First-principles data

SnSi$_{2}$GeO$_{8}$ in Pm / revTPSS / theoretical energy gap: 2.2 eV
MgGeO3 in R32 / HSE06 / theoretical energy gap: 4.8 eV; vs observed: MgGeO3 (Pbca): optical gap = 5.68 eV (polycrystal, 295 K, diffuse reflectance)